1. Zn5S3Se2 (R3m), (11-20) surface, 5.8 Å film: DFT (PBE) calculated lowest direct band-gap energy E_dir 2.545 eV
2. GaInN₂, (11-20) slab, thickness ≈ 8 Å, indices referred to the ordered cell: HSE06@PBE calculated lowest direct band-gap energy E_dir 1.779 eV
3. BiSbSe2Te (R3m), sheet, 3 layers: optB86b-vdW calculated lowest direct band-gap energy E_dir 0.473 eV [experiment: bulk BiSbSe2Te (tetradymite solid solution, R-3m): band gap 0.3 eV (77 K, scanning tunneling spectroscopy)]
4. HfSeS (P3m1, No. 156), 2D form, 1L: LAK calculated lowest direct band-gap energy E_dir 2.142 eV